Relaxed structures from a DFT study of Rh on Ta's site in Ta3N5 (Cmcm)

They can include metastable forms and reference structures, such as a clean host or a free molecule. Learned potentials proposed many of the starting structures, and made any amorphous part.

A periodic cell (N50RhTa29, charge +1, atomic moments summing to 2.5 μB), relaxed in r2SCAN with forces of up to 0.22 eV/Å left:
80
Lattice="0 -10.2616 0 0 0 10.2984 -9.6807 -5.1308 0" pbc="T T T"
Ta -7.733 -11.628 0.605
Ta -3.866 -11.631 0.611
Ta -9.677 -6.493 0.629
Ta -5.806 -6.499 0.611
Ta -1.942 -6.496 0.61
N 0 -7.099 0.746
N -5.806 -12.233 0.762
N -7.749 -7.103 0.765
N -3.874 -7.101 0.761
N -1.93 -1.969 0.766
N -7.742 -9.777 1.223
N -3.861 -9.78 1.22
N 0 -9.774 1.25
N -5.822 -4.649 1.22
N -1.936 -4.644 1.222
N -7.754 -12.678 2.579
Ta -7.736 -8.252 2.57
Ta -3.876 -8.25 2.572
Ta -0.008 -8.214 2.554
N -5.806 -7.583 2.575
N -1.931 -7.54 2.576
Ta -5.823 -3.119 2.572
Ta -1.96 -3.12 2.573
N -3.877 -2.452 2.576
N -0.001 -2.389 2.597
N -7.78 -9.78 3.931
N -3.87 -9.791 3.918
N -5.808 -4.659 3.918
N -1.899 -4.647 3.93
N -0.004 -9.748 3.957
N -5.815 -12.243 4.392
N -7.745 -7.093 4.386
N -3.868 -7.115 4.394
N -0.002 -7.132 4.429
N -1.937 -1.96 4.388
Ta -7.748 -11.644 4.538
Ta -3.88 -11.64 4.527
Ta -9.675 -6.533 4.504
Ta -5.796 -6.506 4.527
Ta -1.931 -6.507 4.533
Rh -0.009 -8.897 5.733
Ta -7.746 -8.894 5.769
Ta -3.88 -8.914 5.765
Ta -5.807 -3.782 5.768
Ta -1.935 -3.761 5.774
N -7.748 -13.447 5.902
N -5.816 -8.307 5.911
N -1.929 -8.317 5.901
N -9.677 -8.222 5.909
N -3.862 -3.176 5.907
N -3.883 -10.759 6.37
N -7.749 -10.748 6.377
N -5.8 -5.629 6.368
N -1.934 -5.617 6.374
N -9.677 -5.534 6.404
N -9.676 -12.982 7.706
N -5.81 -12.968 7.707
Ta -7.739 -12.292 7.705
Ta -3.863 -12.287 7.721
N -7.744 -7.821 7.727
N -3.862 -7.839 7.705
Ta -5.792 -7.156 7.721
Ta -1.916 -7.158 7.706
N -1.929 -2.691 7.722
Ta -9.667 -7.141 7.766
N -7.748 -10.743 9.069
N -3.864 -10.749 9.07
N -9.68 -5.597 9.069
N -5.806 -5.619 9.069
N -1.928 -5.612 9.067
N -7.744 -13.415 9.534
N -9.679 -8.277 9.532
N -5.801 -8.297 9.533
N -1.932 -8.283 9.534
N -3.874 -3.166 9.534
Ta -7.737 -8.893 9.674
Ta -3.868 -8.896 9.675
Ta -0.003 -8.866 9.673
Ta -5.815 -3.765 9.675
Ta -1.946 -3.764 9.674

A periodic cell (N50RhTa29, charge +3, atomic moments summing to 0.9 μB), relaxed in r2SCAN with forces of up to 0.19 eV/Å left:
80
Lattice="0 -10.2616 0 0 0 10.2984 -9.6807 -5.1308 0" pbc="T T T"
Ta -7.733 -11.61 0.585
Ta -3.877 -11.626 0.592
Ta -9.618 -6.477 0.607
Ta -5.752 -6.485 0.604
N -5.811 -12.235 0.742
Ta -1.93 -6.506 0.669
N -1.903 -1.962 0.731
N -9.665 -12.234 0.757
N -7.699 -7.096 0.751
N -3.847 -7.109 0.774
N -9.655 -14.908 1.215
N -7.683 -9.764 1.209
N -3.851 -9.782 1.222
N -5.844 -4.649 1.208
N -1.992 -4.631 1.228
N -9.65 -7.52 2.54
Ta -1.999 -3.085 2.529
N -3.881 -2.433 2.547
Ta -9.655 -13.378 2.587
N -7.751 -12.691 2.576
Ta -7.634 -8.258 2.551
Ta -3.817 -8.294 2.615
N -5.733 -7.601 2.598
N -1.913 -7.528 2.556
Ta -5.83 -3.119 2.555
N -7.76 -9.743 3.931
N -5.707 -4.657 3.899
N -1.853 -4.577 3.885
N -3.733 -9.797 3.959
N -0.012 -9.772 3.99
N -7.685 -7.035 4.349
Ta -9.636 -6.586 4.264
N -5.816 -12.249 4.361
N -0.012 -7.082 4.384
Ta -1.881 -6.373 4.408
N -1.941 -1.984 4.382
Ta -7.743 -11.627 4.528
Ta -3.89 -11.65 4.521
N -3.765 -7.181 4.504
Ta -5.733 -6.474 4.509
Rh -9.664 -13.944 5.703
Ta -7.804 -8.853 5.75
Ta -4.038 -8.918 5.831
Ta -5.818 -3.764 5.767
Ta -1.929 -3.693 5.797
N -7.707 -13.352 5.885
N -5.852 -8.366 5.906
N -9.671 -7.988 5.893
N -3.846 -3.188 5.896
N -1.888 -5.654 6.292
N -5.829 -5.636 6.346
N -4.141 -10.808 6.36
N -7.844 -10.688 6.371
N -1.745 -9.632 6.394
N -0.921 -10.443 6.642
N -3.752 -7.816 7.572
N -5.806 -12.997 7.707
Ta -7.774 -12.264 7.655
Ta -3.913 -12.292 7.705
N -7.717 -7.762 7.734
N -0.039 -7.747 7.682
Ta -5.775 -7.116 7.739
N -1.94 -2.754 7.729
Ta -1.874 -6.953 7.82
Ta -9.673 -7.176 7.876
N -9.616 -5.58 9.023
N -7.706 -10.727 9.056
N -3.788 -10.749 9.057
N -5.741 -5.611 9.066
N -1.875 -5.563 9.105
N -7.752 -13.394 9.496
N -9.647 -8.286 9.51
N -5.731 -8.298 9.488
N -1.917 -8.25 9.556
N -3.882 -3.158 9.55
Ta -9.666 -13.963 9.686
Ta -7.657 -8.895 9.655
Ta -3.809 -8.908 9.697
Ta -5.828 -3.737 9.666
Ta -1.974 -3.696 9.718

A periodic cell (N50RhTa29, charge +6), relaxed in r2SCAN with forces of up to 0.42 eV/Å left:
80
Lattice="0 -10.2616 0 0 0 10.2984 -9.6807 -5.1308 0" pbc="T T T"
Ta -7.737 -11.615 0.622
Ta -3.896 -11.616 0.601
Ta -9.646 -6.498 0.623
Ta -5.749 -6.486 0.61
N -7.708 -7.107 0.745
Ta -1.93 -6.505 0.665
N -1.929 -1.968 0.737
N -9.668 -12.258 0.759
N -5.825 -12.234 0.756
N -3.839 -7.109 0.77
N -9.655 -14.928 1.238
N -7.665 -9.768 1.214
N -3.829 -9.774 1.216
N -5.857 -4.645 1.206
N -2.01 -4.632 1.22
Ta -9.658 -13.395 2.541
Ta -7.638 -8.251 2.53
N -9.664 -7.545 2.537
Ta -2.018 -3.102 2.523
N -7.777 -12.665 2.593
Ta -3.814 -8.285 2.594
N -5.733 -7.59 2.595
N -1.892 -7.514 2.569
Ta -5.836 -3.124 2.552
N -3.904 -2.438 2.56
N -3.779 -9.783 3.941
N -7.796 -9.737 3.922
N -5.726 -4.656 3.9
N -1.839 -4.597 3.893
N -9.629 -14.903 4.064
N -7.699 -7.059 4.347
Ta -9.652 -6.626 4.265
N -5.834 -12.237 4.395
Ta -1.902 -6.394 4.414
N -1.949 -1.982 4.377
Ta -7.721 -11.571 4.491
Ta -3.884 -11.628 4.5
N -3.763 -7.169 4.506
N -0.016 -7.24 4.508
Ta -5.751 -6.488 4.491
Rh -9.357 -13.983 5.736
Ta -4.076 -8.903 5.812
Ta -7.814 -8.84 5.775
Ta -5.674 -3.807 5.762
Ta -1.894 -3.713 5.793
N -7.681 -13.403 5.863
N -5.876 -8.343 5.894
N -9.675 -7.976 5.896
N -3.816 -3.202 5.89
N -7.864 -10.702 6.345
N -1.828 -9.543 6.284
N -1.858 -5.664 6.292
N -5.78 -5.647 6.344
N -4.089 -10.796 6.35
N -1.018 -10.315 6.539
N -3.752 -7.806 7.565
N -0.009 -7.782 7.639
N -5.847 -12.973 7.65
Ta -3.899 -12.263 7.731
Ta -7.752 -12.168 7.743
N -7.714 -7.786 7.741
Ta -5.77 -7.112 7.748
N -1.948 -2.696 7.719
Ta -1.885 -6.952 7.822
Ta -9.67 -7.213 7.925
N -9.637 -5.598 9.02
N -7.713 -10.715 9.071
N -3.816 -10.744 9.058
N -5.766 -5.611 9.071
N -1.904 -5.563 9.1
N -7.761 -13.383 9.505
N -9.661 -8.314 9.529
N -5.724 -8.293 9.496
N -1.899 -8.247 9.538
N -3.912 -3.152 9.526
Ta -9.664 -13.979 9.671
Ta -7.64 -8.863 9.678
Ta -3.801 -8.899 9.694
Ta -5.847 -3.746 9.67
Ta -2.003 -3.703 9.724

A periodic cell (N50RhTa29, charge +5, atomic moments summing to 0.9 μB), relaxed in r2SCAN with forces of up to 0.30 eV/Å left:
80
Lattice="0 -10.2616 0 0 0 10.2984 -9.6807 -5.1308 0" pbc="T T T"
Ta -7.737 -11.62 0.614
Ta -3.89 -11.626 0.602
Ta -9.634 -6.496 0.616
Ta -5.747 -6.483 0.611
N -7.703 -7.103 0.748
Ta -1.921 -6.511 0.67
N -1.918 -1.97 0.739
N -9.664 -12.258 0.753
N -5.819 -12.237 0.756
N -3.837 -7.108 0.775
N -9.665 -14.928 1.215
N -7.666 -9.77 1.214
N -3.832 -9.78 1.216
N -5.849 -4.646 1.211
N -2.001 -4.635 1.228
Ta -7.637 -8.258 2.535
N -9.659 -7.536 2.531
Ta -2.01 -3.099 2.529
Ta -9.649 -13.423 2.562
N -7.775 -12.67 2.593
Ta -3.814 -8.286 2.593
N -5.732 -7.596 2.595
N -1.885 -7.528 2.568
Ta -5.838 -3.12 2.556
N -3.896 -2.442 2.562
N -3.78 -9.786 3.941
N -7.818 -9.748 3.918
N -5.726 -4.653 3.903
N -1.832 -4.597 3.894
N -9.56 -14.92 4.026
N -7.693 -7.072 4.346
Ta -9.641 -6.607 4.257
N -5.831 -12.234 4.386
Ta -1.901 -6.394 4.417
N -1.946 -1.98 4.378
Ta -7.727 -11.586 4.508
Ta -3.889 -11.634 4.502
N -3.765 -7.172 4.503
N -0.022 -7.232 4.506
Ta -5.754 -6.483 4.499
Rh -9.417 -13.971 5.759
Ta -4.083 -8.911 5.814
Ta -7.819 -8.846 5.768
Ta -5.714 -3.788 5.762
Ta -1.903 -3.702 5.794
N -7.696 -13.381 5.896
N -5.883 -8.343 5.895
N -9.675 -7.971 5.901
N -3.828 -3.2 5.889
N -1.849 -9.478 6.224
N -1.868 -5.661 6.292
N -5.793 -5.638 6.345
N -4.102 -10.8 6.355
N -7.849 -10.701 6.355
N -1.064 -10.282 6.487
N -3.757 -7.81 7.563
N -5.825 -12.98 7.674
Ta -3.903 -12.269 7.727
Ta -7.749 -12.197 7.734
N -7.713 -7.787 7.74
N -0.013 -7.756 7.676
Ta -5.77 -7.114 7.744
N -1.948 -2.709 7.722
Ta -1.878 -6.949 7.827
Ta -9.67 -7.217 7.921
N -9.638 -5.592 8.997
N -7.705 -10.718 9.071
N -3.81 -10.745 9.065
N -5.757 -5.614 9.069
N -1.885 -5.564 9.105
N -7.75 -13.392 9.507
N -9.657 -8.312 9.53
N -5.727 -8.292 9.497
N -1.909 -8.249 9.542
N -3.898 -3.158 9.539
Ta -9.665 -13.969 9.664
Ta -7.642 -8.875 9.674
Ta -3.806 -8.897 9.695
Ta -5.835 -3.749 9.67
Ta -1.998 -3.707 9.73

A periodic cell (N100RhTa59, charge -2), relaxed in r2SCAN with forces of up to 0.15 eV/Å left:
160
Lattice="5.8084 -5.1308 10.2984 5.8084 -5.1308 -10.2984 13.553 5.1308 0" pbc="T T T"
Ta 15.488 -1.361 -9.681
N 13.556 -1.968 -9.542
N 5.808 -4.636 -9.072
Ta 9.686 -3.106 -7.73
Ta 13.559 -3.111 -7.731
N 11.626 -2.429 -7.735
N 15.496 -2.426 -7.725
N 13.555 -4.65 -6.379
N 5.807 -4.605 -6.43
N 9.693 -4.649 -6.387
N 15.479 0.481 -6.383
N 9.705 -1.971 -5.927
N 13.562 -1.975 -5.918
N 17.441 -1.948 -5.903
N 21.281 -1.944 -5.904
Ta 9.67 -6.494 -5.772
Ta 11.626 -1.373 -5.765
Ta 15.501 -1.365 -5.77
Ta 7.751 -1.402 -5.743
Ta 19.362 -1.247 -5.68
Rh 5.808 -3.659 -4.566
Ta 9.689 -3.77 -4.536
Ta 13.56 -3.76 -4.535
Ta 17.439 -3.751 -4.527
Ta 15.482 1.362 -4.535
N 3.81 -3.155 -4.4
N 7.808 -3.154 -4.405
N 15.494 -3.16 -4.389
N 19.361 -3.172 -4.379
N 11.636 -3.145 -4.39
N 13.535 1.986 -4.387
N 9.689 -5.619 -3.928
N 13.552 -5.614 -3.927
N 7.765 -0.487 -3.908
N 11.622 -0.479 -3.921
N 15.48 -0.489 -3.926
N 19.363 -0.473 -3.877
N 11.617 -7.83 -2.574
Ta 13.557 -7.151 -2.574
Ta 9.68 -7.145 -2.576
N 5.811 -2.676 -2.555
N 9.704 -2.712 -2.568
N 13.561 -2.711 -2.571
N 17.422 -2.699 -2.57
N 21.301 -2.696 -2.571
Ta 3.888 -2.059 -2.616
Ta 7.738 -2.057 -2.617
Ta 11.624 -2.023 -2.575
Ta 15.496 -2.015 -2.574
Ta 19.363 -1.962 -2.609
N 11.61 2.428 -2.569
N 15.469 2.421 -2.566
Ta 13.554 3.113 -2.571
N 9.68 -5.609 -1.228
N 13.563 -5.612 -1.229
N 17.433 -5.611 -1.23
N 21.296 -5.608 -1.227
N 3.868 -0.492 -1.232
N 7.754 -0.492 -1.231
N 11.62 -0.483 -1.223
N 15.484 -0.478 -1.224
N 19.359 -0.478 -1.201
N 9.678 -8.288 -0.759
N 13.555 -8.292 -0.762
N 3.87 -3.165 -0.765
N 7.749 -3.165 -0.765
N 11.625 -3.159 -0.752
N 15.492 -3.156 -0.755
N 19.359 -3.151 -0.751
N 9.678 1.972 -0.76
N 13.545 1.974 -0.752
Ta 11.614 -8.89 -0.612
Ta 5.809 -3.76 -0.635
Ta 9.684 -3.757 -0.623
Ta 13.56 -3.761 -0.618
Ta 17.436 -3.753 -0.625
Ta 21.285 -3.749 -0.625
Ta 7.746 1.354 -0.629
Ta 11.614 1.369 -0.612
Ta 15.485 1.377 -0.618
Ta 9.684 -6.502 0.62
Ta 13.553 -6.504 0.62
Ta 17.429 -6.498 0.613
Ta 3.87 -1.369 0.602
Ta 7.748 -1.372 0.602
Ta 11.618 -1.365 0.624
Ta 15.484 -1.359 0.622
Ta 19.356 -1.354 0.626
Ta 13.55 3.771 0.632
N 11.617 -7.088 0.742
N 15.495 -7.099 0.754
N 5.809 -1.966 0.757
N 9.684 -1.97 0.764
N 13.552 -1.969 0.767
N 17.419 -1.964 0.764
N 21.292 -1.964 0.761
N 11.613 3.167 0.762
N 15.488 3.166 0.759
N 13.556 -4.652 1.225
N 5.804 -4.638 1.238
N 9.683 -4.65 1.223
N 17.424 -4.647 1.225
N 21.292 -4.642 1.224
N 3.872 0.483 1.22
N 7.747 0.48 1.221
N 11.616 0.488 1.232
N 15.479 0.49 1.23
Ta 11.614 -8.227 2.602
N 9.674 -7.542 2.576
N 13.562 -7.54 2.574
Ta 5.798 -3.108 2.573
Ta 9.672 -3.124 2.58
Ta 13.549 -3.125 2.583
Ta 17.416 -3.114 2.573
Ta 21.29 -3.105 2.574
N 3.865 -2.426 2.577
N 7.744 -2.434 2.575
N 11.615 -2.44 2.577
N 15.482 -2.431 2.576
N 19.35 -2.433 2.574
Ta 11.635 2.035 2.587
Ta 15.464 2.037 2.585
N 13.551 2.705 2.564
N 9.659 -4.656 3.931
N 13.569 -4.656 3.932
N 5.799 -4.645 3.928
N 17.429 -4.647 3.926
N 11.619 0.489 3.927
N 15.482 0.494 3.926
N 11.617 -7.041 4.393
N 5.806 -1.967 4.39
N 9.68 -1.967 4.388
N 13.55 -1.965 4.388
N 17.414 -1.964 4.383
N 21.274 -1.969 4.375
Ta 7.74 -1.371 4.529
Ta 11.615 -1.364 4.532
Ta 15.483 -1.358 4.533
Ta 19.353 -1.368 4.537
Ta 9.674 -6.531 4.558
Ta 5.806 -3.758 5.766
Ta 9.68 -3.778 5.759
Ta 13.556 -3.777 5.759
Ta 17.423 -3.759 5.766
Ta 15.477 1.383 5.772
N 3.871 -3.16 5.908
N 7.747 -3.163 5.91
N 11.617 -3.17 5.908
N 15.485 -3.156 5.91
N 9.671 -5.619 6.391
N 11.616 -0.482 6.371
N 15.49 -0.477 6.373
N 19.361 -0.476 6.379
N 9.683 -2.697 7.721
N 13.554 -2.699 7.723
Ta 11.622 -2.019 7.721
Ta 15.49 -2.014 7.725
N 19.357 -0.481 9.075
N 11.618 -3.165 9.533
Ta 9.681 -3.776 9.669

A periodic cell (N100RhTa59), relaxed in r2SCAN:
160
Lattice="5.8084 -5.1308 10.2984 5.8084 -5.1308 -10.2984 13.553 5.1308 0" pbc="T T T"
Ta 15.488 -1.364 -9.677
N 13.552 -1.965 -9.529
N 5.804 -4.64 -9.047
Ta 9.674 -3.111 -7.719
Ta 13.546 -3.111 -7.719
N 11.609 -2.43 -7.716
N 15.484 -2.429 -7.719
N 5.806 -4.629 -6.357
N 9.659 -4.649 -6.367
N 13.546 -4.648 -6.37
N 15.508 0.48 -6.368
N 9.666 -1.981 -5.89
N 13.543 -1.97 -5.9
N 17.418 -1.971 -5.908
N 21.303 -1.972 -5.908
Ta 9.683 -6.504 -5.77
Ta 7.735 -1.369 -5.756
Ta 11.603 -1.374 -5.763
Ta 15.484 -1.374 -5.769
Ta 19.362 -1.434 -5.698
Rh 5.809 -3.758 -4.682
Ta 9.654 -3.771 -4.516
Ta 13.543 -3.768 -4.525
Ta 17.413 -3.769 -4.521
Ta 15.516 1.36 -4.516
N 3.935 -3.156 -4.371
N 7.682 -3.155 -4.37
N 11.599 -3.18 -4.386
N 15.482 -3.167 -4.384
N 19.362 -3.168 -4.398
N 13.57 1.947 -4.383
N 9.677 -5.619 -3.922
N 13.548 -5.617 -3.918
N 7.757 -0.481 -3.914
N 11.617 -0.491 -3.92
N 15.497 -0.488 -3.922
N 19.364 -0.499 -3.942
N 11.618 -7.84 -2.566
Ta 9.678 -7.152 -2.569
Ta 13.558 -7.152 -2.571
N 9.667 -2.71 -2.584
N 13.547 -2.703 -2.574
N 17.429 -2.692 -2.578
N 21.295 -2.692 -2.578
Ta 3.91 -2.017 -2.568
Ta 7.716 -2.017 -2.569
Ta 11.609 -2.025 -2.575
Ta 15.495 -2.021 -2.57
Ta 19.365 -1.956 -2.592
N 11.627 2.426 -2.572
N 15.505 2.421 -2.584
Ta 13.571 3.105 -2.571
N 5.811 -2.655 -2.507
N 9.67 -5.61 -1.227
N 13.562 -5.609 -1.226
N 17.434 -5.609 -1.221
N 21.292 -5.612 -1.221
N 3.883 -0.478 -1.213
N 7.745 -0.478 -1.212
N 11.615 -0.483 -1.224
N 15.494 -0.482 -1.223
N 19.362 -0.468 -1.215
N 9.677 -8.292 -0.759
N 13.553 -8.29 -0.755
N 11.612 -3.157 -0.759
N 15.492 -3.158 -0.759
N 19.361 -3.146 -0.763
N 9.685 1.971 -0.755
N 13.559 1.978 -0.752
N 3.869 -3.154 -0.743
N 7.749 -3.153 -0.743
Ta 11.616 -8.894 -0.622
Ta 9.674 -3.756 -0.617
Ta 13.553 -3.755 -0.619
Ta 17.437 -3.753 -0.621
Ta 21.285 -3.756 -0.623
Ta 5.809 -3.747 -0.633
Ta 7.747 1.37 -0.611
Ta 11.621 1.368 -0.616
Ta 15.496 1.371 -0.615
Ta 9.666 -6.491 0.612
Ta 13.565 -6.489 0.613
Ta 17.428 -6.492 0.62
Ta 3.873 -1.365 0.626
Ta 7.746 -1.366 0.626
Ta 11.617 -1.367 0.62
Ta 15.49 -1.369 0.62
Ta 19.359 -1.355 0.625
Ta 13.553 3.764 0.633
N 11.615 -7.086 0.742
N 15.492 -7.094 0.764
N 5.81 -1.963 0.77
N 9.683 -1.969 0.769
N 13.554 -1.971 0.764
N 17.427 -1.967 0.768
N 21.292 -1.967 0.763
N 11.615 3.164 0.766
N 15.489 3.165 0.77
N 5.806 -4.643 1.238
N 9.674 -4.646 1.227
N 13.553 -4.643 1.228
N 17.43 -4.642 1.227
N 21.292 -4.643 1.227
N 3.868 0.489 1.234
N 7.745 0.487 1.234
N 11.619 0.483 1.227
N 15.489 0.482 1.227
Ta 11.612 -8.192 2.528
N 9.675 -7.546 2.571
N 13.554 -7.545 2.571
Ta 5.807 -3.119 2.573
Ta 9.679 -3.111 2.582
Ta 13.55 -3.111 2.582
Ta 17.424 -3.114 2.579
Ta 21.294 -3.114 2.578
N 3.873 -2.432 2.579
N 7.745 -2.432 2.582
N 11.618 -2.426 2.582
N 15.491 -2.429 2.582
N 19.366 -2.433 2.583
Ta 11.612 2.018 2.574
Ta 15.486 2.017 2.573
N 13.55 2.691 2.574
N 5.82 -4.656 3.934
N 17.413 -4.653 3.928
N 9.694 -4.646 3.93
N 13.542 -4.644 3.93
N 11.611 0.485 3.93
N 15.494 0.482 3.93
N 11.616 -7.094 4.374
N 5.808 -1.976 4.397
N 9.681 -1.968 4.394
N 13.556 -1.966 4.395
N 17.434 -1.977 4.399
N 21.31 -1.982 4.407
Ta 9.688 -6.501 4.543
Ta 7.743 -1.369 4.535
Ta 11.617 -1.366 4.535
Ta 15.495 -1.37 4.535
Ta 19.372 -1.376 4.539
Ta 5.815 -3.769 5.772
Ta 9.685 -3.764 5.772
Ta 13.558 -3.763 5.773
Ta 17.433 -3.768 5.772
Ta 15.502 1.359 5.777
N 3.879 -3.168 5.915
N 7.748 -3.161 5.916
N 11.621 -3.158 5.917
N 15.495 -3.16 5.915
N 9.672 -5.613 6.384
N 11.617 -0.483 6.383
N 15.503 -0.486 6.383
N 19.368 -0.493 6.384
N 9.684 -2.699 7.729
N 13.558 -2.699 7.729
Ta 11.624 -2.019 7.733
Ta 15.499 -2.022 7.732
N 19.369 -0.484 9.086
N 11.619 -3.157 9.544
Ta 9.682 -3.761 9.685

A periodic cell (N100RhTa59, charge +2), relaxed in r2SCAN with forces of up to 0.43 eV/Å left:
160
Lattice="5.8084 -5.1308 10.2984 5.8084 -5.1308 -10.2984 13.553 5.1308 0" pbc="T T T"
Ta 15.495 -1.366 -9.692
N 13.559 -1.948 -9.544
N 5.81 -4.655 -9.062
Ta 9.668 -3.103 -7.704
Ta 13.524 -3.121 -7.744
N 15.474 -2.454 -7.745
N 11.607 -2.419 -7.742
N 13.545 -4.661 -6.383
N 9.71 -4.639 -6.373
N 5.771 -4.628 -6.296
N 15.594 0.461 -6.342
Ta 19.354 -1.417 -6.029
N 9.685 -1.956 -5.923
N 13.529 -1.993 -5.941
N 17.394 -1.955 -5.937
N 21.316 -1.912 -5.946
Ta 11.606 -1.368 -5.769
Ta 15.445 -1.397 -5.775
Ta 9.694 -6.471 -5.748
Ta 7.736 -1.377 -5.737
Ta 13.533 -3.769 -4.539
Ta 9.655 -3.735 -4.523
Ta 17.432 -3.689 -4.526
Rh 5.686 -3.586 -4.535
Ta 15.348 1.323 -4.471
N 15.495 -3.185 -4.399
N 7.776 -3.1 -4.397
N 11.619 -3.137 -4.396
N 19.357 -2.837 -4.402
N 13.521 1.904 -4.382
N 17.566 0.62 -3.999
N 9.669 -5.605 -3.923
N 13.54 -5.616 -3.922
N 15.174 -0.559 -3.937
N 11.575 -0.475 -3.926
N 7.752 -0.446 -3.91
N 18.404 -0.175 -3.654
N 15.602 2.43 -2.71
N 11.611 -7.835 -2.577
Ta 9.673 -7.133 -2.568
Ta 13.546 -7.138 -2.569
N 13.541 -2.753 -2.568
N 9.696 -2.692 -2.567
N 17.389 -2.745 -2.552
N 21.273 -2.65 -2.552
N 5.755 -2.594 -2.582
Ta 7.728 -2.018 -2.638
Ta 11.61 -2.015 -2.584
Ta 15.434 -2.036 -2.577
N 11.635 2.493 -2.585
Ta 13.57 3.131 -2.575
Ta 3.921 -1.83 -2.468
Ta 19.309 -2.028 -2.419
N 9.687 -5.602 -1.224
N 13.536 -5.614 -1.211
N 17.392 -5.597 -1.215
N 21.317 -5.585 -1.218
N 7.751 -0.461 -1.237
N 11.657 -0.466 -1.238
N 15.556 -0.488 -1.236
N 19.413 -0.456 -1.248
N 3.898 -0.432 -1.183
N 9.684 -8.284 -0.76
N 13.551 -8.28 -0.755
N 19.347 -3.154 -0.772
N 7.735 -3.143 -0.792
N 11.612 -3.139 -0.75
N 9.697 1.987 -0.782
N 13.604 1.981 -0.809
N 15.467 -3.151 -0.726
N 3.876 -3.132 -0.731
Ta 11.628 -8.863 -0.594
Ta 13.53 -3.767 -0.604
Ta 17.375 -3.766 -0.598
Ta 5.818 -3.715 -0.615
Ta 9.674 -3.74 -0.631
Ta 21.328 -3.744 -0.596
Ta 7.75 1.386 -0.642
Ta 11.636 1.385 -0.644
Ta 15.533 1.351 -0.615
Ta 9.685 -6.473 0.615
Ta 13.527 -6.488 0.645
Ta 17.433 -6.486 0.635
Ta 11.633 -1.357 0.605
Ta 15.498 -1.378 0.625
Ta 7.749 -1.341 0.581
Ta 13.564 3.78 0.568
N 9.682 -1.946 0.743
Ta 3.878 -1.361 0.676
Ta 19.382 -1.359 0.667
N 11.635 3.171 0.748
N 11.605 -7.107 0.766
N 15.479 -7.096 0.762
N 5.818 -1.972 0.759
N 13.562 -1.953 0.771
N 17.445 -1.961 0.78
N 21.305 -1.971 0.77
N 15.494 3.176 0.775
N 5.818 -4.637 1.211
N 9.676 -4.622 1.223
N 13.526 -4.639 1.242
N 17.423 -4.636 1.245
N 21.294 -4.646 1.239
N 3.868 0.496 1.241
N 7.731 0.495 1.208
N 11.613 0.501 1.203
N 15.505 0.495 1.212
Ta 9.691 -3.062 2.544
Ta 11.616 -8.281 2.635
N 13.537 -7.563 2.591
N 9.679 -7.547 2.569
Ta 5.85 -3.111 2.583
Ta 13.548 -3.095 2.592
Ta 17.426 -3.091 2.596
Ta 21.333 -3.148 2.61
N 3.897 -2.443 2.563
N 7.753 -2.408 2.577
N 11.622 -2.395 2.574
N 15.499 -2.407 2.59
N 19.401 -2.414 2.595
Ta 11.557 2.004 2.553
Ta 15.548 2.019 2.564
N 13.554 2.728 2.564
N 5.872 -4.659 3.918
N 9.679 -4.597 3.893
N 13.561 -4.628 3.938
N 17.414 -4.629 3.932
N 11.619 0.508 3.923
N 15.476 0.533 3.935
N 11.587 -7.029 4.396
Ta 9.702 -6.406 4.403
N 5.811 -1.994 4.398
N 9.688 -1.991 4.42
N 13.556 -1.93 4.389
N 17.446 -1.928 4.404
N 21.367 -2.063 4.503
Ta 7.748 -1.369 4.534
Ta 19.396 -1.364 4.524
Ta 11.63 -1.33 4.548
Ta 15.489 -1.321 4.543
Ta 5.81 -3.754 5.781
Ta 17.372 -3.765 5.767
Ta 9.682 -3.737 5.796
Ta 13.547 -3.742 5.758
Ta 15.471 1.449 5.779
N 3.851 -3.162 5.918
N 7.742 -3.172 5.921
N 11.617 -3.145 5.922
N 15.479 -3.106 5.914
N 9.666 -5.674 6.297
N 19.372 -0.495 6.359
N 11.686 -0.432 6.376
N 15.419 -0.413 6.379
N 9.679 -2.699 7.723
N 13.555 -2.651 7.731
Ta 11.629 -1.982 7.722
Ta 15.488 -1.97 7.722
N 19.396 -0.463 9.054
N 11.621 -3.133 9.536
Ta 9.69 -3.678 9.731
